Calculated properties

* lithium hafnium oxide (Li$_{6}$Hf$_{2}$O$_{7}$) in #15, uniaxial [100] strain of +2.4%: HSE06@PBE calculated band gap 5.86 eV
* trigonal Se in #152: HSE06 hybrid DFT calculated band gap 1.72 eV [observed: band gap = 1.86 eV]
* YGaAl2O6 in R32: DFT-LDA calculated band gap 2.71 eV
* Ba2BiNbO6 in Amm2: revTPSS calculated band gap 0.60 eV [observed: Ba2BiNbO6 (double perovskite, R-3): band gap = 2.8 eV (film, 300 K, UV-vis-NIR absorption)]
* monoclinic Na$_{3}$YCl$_{6}$ in #14: PBE0@PBE calculated band gap 7.64 eV
* ordered W$_{0.5}$Mo$_{0.5}$SSe in #6, (001) biaxial strain, ε = +1.5%: HSE06@PBE calculated band gap 1.18 eV [observed: W0.5Mo0.5SSe (alloy, P63/mmc): optical gap = 1.74 eV (nanostructure, UV-Vis absorbance)]
* barium tin titanium oxide (BaSnTi$_{2}$O$_{7}$) in #74: LAK calculated band gap 1.88 eV
* barium copper oxide (BaCu$_{2}$O$_{2}$) in #141: DFT-LDA calculated band gap 1.41 eV
* CuAu-ordered Al$_{0.5}$In$_{0.5}$As, uniaxial [110] strain of -0.8%: GGA-PBEsol calculated band gap 0.62 eV
* BiSbS$_{2}$I$_{2}$ in #31, uniaxial [100] strain of +1.5%: HSE06+D3(BJ) calculated band gap 2.29 eV
* Hf3ZrO8 in Amm2: PW91 calculated band gap 4.45 eV
* lithium vanadium fluoride (Li$_{2}$VF$_{6}$) in #164: GGA-PBE calculated band gap 0.00 eV
* Ba2ZrTiO6 in Fm-3m: GW (G0W0@PBE) calculated band gap 3.72 eV [observed: Ba2ZrTiO6 (alloy, Pm-3m): band gap = 3.3 eV (diffuse reflectance)]
* potassium iridium fluoride (K$_{2}$IrF$_{6}$) in #164: r2SCAN meta-GGA (remark: doubtful) calculated band gap 0.40 eV
* ordered PtGe$_{0.25}$Si$_{0.75}$ in #6, uniaxial [010] strain of +1.6%: GGA-PBE calculated band gap 0.00 eV
* SnGeO2 in P4/nmm: LAK calculated band gap 0.65 eV
* gold indium arsenide (Au$_{4}$InAs) in #216: GGA-PBE calculated band gap 0.00 eV
* Ni-Ag-Cu compound NiAg$_{2}$Cu$_{4}$ in #107, pressurized to 12 GPa: vdW-DF-cx calculated band gap 0.00 eV
* paraelectric SbSI in Pnma, -1.2% uniaxial strain along [010]: HSE06@PBE calculated band gap 2.31 eV [observed: unstrained SbSI (paraelectric, Pnma): optical gap = 1.95 eV (300 K, optical absorption edge)]
* Ca$_{4}$CCl$_{4}$ in #139: PBE0@PBE calculated band gap 2.37 eV
* lead tin sulfide (PbSnS$_{2}$) in #166: r2SCAN meta-GGA (remark: doubtful: so small a gap may close between the k-points) calculated band gap 0.09 eV [observed: PbSnS2 (Pnma): optical gap = 1.05 eV]
* hexagonal LiO in P63/mmc, -0.75% biaxial strain in the (0001) plane: PBE0@PBE calculated band gap 5.19 eV [observed: unstrained LiO (P63/mmc): optical gap = 3.0 eV (powder, 295 K, UV/Vis diffuse reflectance)]
* ordered W$_{0.5}$Mo$_{0.5}$Se$_{2}$ in #59, under uniaxial strain of -4.5% in the [001] direction, other dimensions fixed: PBE0 calculated band gap 2.00 eV [observed: W0.5Mo0.5Se2 (monolayer, P63/mmc): optical gap = 1.65 eV (monolayer, 12 K, photoluminescence)]
* tin antimonide (SnSb) in #53: GGA-PBEsol calculated band gap 0.00 eV [observed: SnSb (alloy, R-3m): band gap = 0 eV (metallic, no gap)]